[DFT (PBE)] HfNbIr₂O₈ in #12: average volume per atom = 11.7 Å³/atom
[AM05] VSnS₄ in #65, under 1 GPa pressure: average volume per atom = 20.4 Å³/atom
[DFT (PBEsol)] In₂GaAlO₆ in #146, +1% axial strain in the [0001] direction: average volume per atom = 10.7 Å³/atom
[PET-OMAD-S (machine-learned potential)] B1 TaC, under 10 GPa pressure: average volume per atom = 10.6 Å³/atom; vs measured: TaC (Fm-3m) at ambient pressure: volume 11.04 Å³/atom (diffraction)
[PET-OMat-S (machine-learned potential)] ZrN in #139, under 10 GPa pressure: average volume per atom = 11.7 Å³/atom; vs measured: ZrN (Fm-3m) at ambient pressure: volume 11.99 Å³/atom (diffraction)
[PET-OMAD-S (machine-learned potential)] ZrTiN₂ in #12: average volume per atom = 10.6 Å³/atom
[DFT (PBEsol)] Ti8C5 in R-3m, -1.5% biaxial strain in the (0001) plane: average volume per atom = 11.8 Å³/atom
[DFT (PBEsol)] Ru₂PtAgAl in #107: average volume per atom = 14.3 Å³/atom